Simulation summary

In experiments on Ag3P11 (Cm), the volume is 20.31 Å³/atom (diffraction).
Q: What does HSEsol give for Ag3P11 (space group Cm)?
A: The volume per atom is 20 A^3/atom.

Q: What does DFT (PBEsol) give for BaRuFeO6 (space group P312, No. 149) (remark: doubtful)?
A: The volume per atom is 14 A^3/atom.

Task: estimate the DFT (r2SCAN) result for WV2Ru5 (space group Fmm2, No. 42).
Answer: volume per atom 14 A^3/atom

Q: What does DFT (LDA) give for CaZr2Ir2 (space group I4/mmm) (+3% biaxial strain in the (001) plane)?
A: The volume per atom is 22 A^3/atom.

Measurements on LiInS2 (Pna21) find a volume of 22.43 Å³/atom (diffraction).
Q: What does SevenNet-l3i5 (machine-learned potential) give for LiInS2 (space group I4_1/amd, No. 141)?
A: The volume per atom is 19 A^3/atom.

Task: estimate the r2SCAN+D3(BJ)-ATM result for ilmenite CdSnO3 (space group R-3).
Answer: volume per atom 13 A^3/atom

Q: What does r2SCAN+SOC give for W4Nb2C3Si3 (space group P3m1, No. 156)?
A: The volume per atom is 13 A^3/atom.

Experimentally, NbRhSn (F-43m) has a volume of 19.21 Å³/atom (diffraction).
Q: What does SevenNet-l3i5+D3(BJ) (machine-learned potential) give for NbRhSn half-Heusler?
A: The volume per atom is 19 A^3/atom.

Q: What does DFT (r2SCAN) give for Cs3TeO4F (space group P-43m, No. 215)?
A: The volume per atom is 26 A^3/atom.

When CuAu (P4/mmm) is measured, the volume is 14.39 Å³/atom (diffraction).
Q: What does EAM (force field) give for CuAu (space group Pmma, No. 51)?
A: The volume per atom is 14 A^3/atom.

Q: What does r2SCAN+SOC give for Li2ZnSiS2Se2 (space group C2, No. 5)?
A: The volume per atom is 21 A^3/atom.

Q: What does DFT (PBEsol) give for Pb3Si2C3 (space group Fmm2)?
A: The volume per atom is 19 A^3/atom.

Task: estimate the PET-OMat-S+D3(BJ) (machine-learned potential) result for SbSeBr (space group P6_3mc, No. 186).
Answer: volume per atom 30 A^3/atom

Q: What does PET-OMat-S (machine-learned potential) give for MgB2GeN4 (space group I-42m, No. 121)?
A: The volume per atom is 9 A^3/atom.

Task: estimate the DFT (r2SCAN) result for stannite Cu2HgSiTe4 (space group I-42m, No. 121) (+1% (110) biaxial strain).
Answer: volume per atom 28 A^3/atom

Q: What does PET-OMAD-S+D3(BJ) (machine-learned potential) give for ScGeSe3 (space group R-3, No. 148)?
A: The volume per atom is 22 A^3/atom.

Q: What does AM05 give for RuPt (space group Pm-3m, No. 221)?
A: The volume per atom is 14 A^3/atom.

Measurements on GeTe (Fm-3m) find a volume of 26.81 Å³/atom (diffraction).
Q: What does TPSS give for α-GeTe (space group R3m, No. 160)?
A: The volume per atom is 27 A^3/atom.

Q: What does DFT (r2SCAN) give for YInS2 (space group R-3m, No. 166)?
A: The volume per atom is 26 A^3/atom.

Q: What does PET-OMat-S (machine-learned potential) give for MgCoNi2C (space group P4/mmm, No. 123)?
A: The volume per atom is 11 A^3/atom.

Task: estimate the r2SCAN+D3(BJ)-ATM result for SrAg2GaSi (space group I4mm, No. 107).
Answer: volume per atom 21 A^3/atom

Q: What does DFT (r2SCAN) give for AlBN2 (space group R3m, No. 160) (at a pressure of 6 GPa)?
A: The volume per atom is 8 A^3/atom.

Q: What does DFT (LDA) give for MgMn2P2 (space group P-3m1, No. 164)?
A: The volume per atom is 14 A^3/atom.

Task: estimate the PET-MAD-S 1.6 (machine-learned potential) result for Sc2AlN3 (space group C2/m).
Answer: volume per atom 10 A^3/atom